Computed values

With r²SCAN, we obtain for cubic Pd1 Sb1 V6 (Pm-3) a calculated density of 7.733 g/cm3, an average nearest-neighbor distance ⟨d<sub>NN</sub>⟩ of 2.456 angstrom, a cell length a of 4.858 angstrom and a ⟨d⟩ from the V site to its 14 NNs of 2.823 angstrom.
With r²SCAN, we obtain for monoclinic Cd1 Hg4 S1 Se2 Te2 (Cm) a calculated density of 7.298 g/cm3, an average nearest-neighbor distance ⟨d<sub>NN</sub>⟩ of 2.660 angstrom, a cell length a of 14.76 angstrom, a unit-cell parameter b of 4.461 angstrom, a c of 10.86 angstrom and a β (conventional cell) of 120.1 °.
With r²SCAN, we obtain for half-Heusler TaCoSn a calculated density of 11.47 g/cm3, an average nearest-neighbor distance ⟨d<sub>NN</sub>⟩ of 2.564 angstrom, a cell length a of 5.922 angstrom and a ⟨d⟩ from the Ta site to its 4 NNs of 2.564 angstrom. When it is measured, a = 5.94 Å.
With r²SCAN, we obtain for tetragonal Au1 In3 Ni4 (P4/mmm) a calculated density of 10.96 g/cm3, an average nearest-neighbor distance ⟨d<sub>NN</sub>⟩ of 2.669 angstrom, a cell length a of 4.332 angstrom, a c of 6.269 angstrom and an average In-site bond length (first coordination sphere) of 2.727 angstrom.
Calculations on rhombohedral Au1 Ni1 S2 (R-3m) with PBEsol yield a calculated density of 7.938 g/cm3, an average nearest-neighbor distance ⟨d<sub>NN</sub>⟩ of 2.265 angstrom, a cell length a of 3.336 angstrom, a c of 20.82 angstrom and a ⟨d⟩ from the Ni site to its 6 NNs of 2.254 angstrom.
With r²SCAN, we obtain for tetragonal Ca2 La4 Mn2 N1 O1 (I4/mmm) a calculated density of 5.051 g/cm3, an average nearest-neighbor distance ⟨d<sub>NN</sub>⟩ of 2.658 angstrom, a cell length a of 7.279 angstrom, a c of 9.627 angstrom and a ⟨d⟩ from the Mn site to its 12 NNs of 3.563 angstrom.
With r2SCAN+D3(BJ), we obtain for triclinic Ge1 P1 Se1 (P-1) a calculated density of 4.277 g/cm3, an average nearest-neighbor distance ⟨d<sub>NN</sub>⟩ of 2.321 angstrom and a mean bond length at the P site for 3-fold coordination of 2.326 angstrom.
Calculations on c-boron phosphide (-1.6% [001] uniaxial strain) with HSE06 yield a calculated density of 3.028 g/cm3, an average nearest-neighbor distance ⟨d<sub>NN</sub>⟩ of 1.952 angstrom, a minimum first-shell coordination distance d<sub>min</sub> of P of 1.952 angstrom, a maximum distance from P to its first-shell neighbors of 1.952 angstrom and an average transverse strain of 0.298 %. Experimentally, unstrained BP (cubic, F-43m) has a density of 2.9 g/cm³ (298 K).
Calculations on Li2SnGeSe2S2 (Fmm2) with HSE06 yield a calculated density of 3.872 g/cm3, an average nearest-neighbor distance ⟨d<sub>NN</sub>⟩ of 2.393 angstrom, a cell length a of 9.481 angstrom, a unit-cell parameter b of 9.616 angstrom, a c of 8.040 angstrom and a ⟨d⟩ from the Sn site to its 8 NNs of 3.226 angstrom.
With r²SCAN, we obtain for monoclinic Al3 C1 Hf6 N2 (C2/m) a calculated density of 10.36 g/cm3, an average nearest-neighbor distance ⟨d<sub>NN</sub>⟩ of 2.424 angstrom, a cell length a of 5.546 angstrom, a unit-cell parameter b of 9.606 angstrom, a c of 7.408 angstrom and a β (conventional cell) of 104.4 °.
With HSE06, we obtain for trigonal Ba1 Br6 K2 Mn1 (P-3m1) a calculated density of 3.028 g/cm3, an average nearest-neighbor distance ⟨d<sub>NN</sub>⟩ of 2.883 angstrom, a cell length a of 7.791 angstrom, a c of 7.823 angstrom and a mean bond length at the K site for 9-fold coordination of 3.757 angstrom.
Calculations on trigonal Hg1 Mg3 S2 Te2 (P3m1) with r²SCAN yield a calculated density of 4.332 g/cm3, an average nearest-neighbor distance ⟨d<sub>NN</sub>⟩ of 2.577 angstrom, a cell length a of 4.315 angstrom, a c of 14.10 angstrom and a ⟨d⟩ from the Mg site to its 4 NNs of 2.631 angstrom.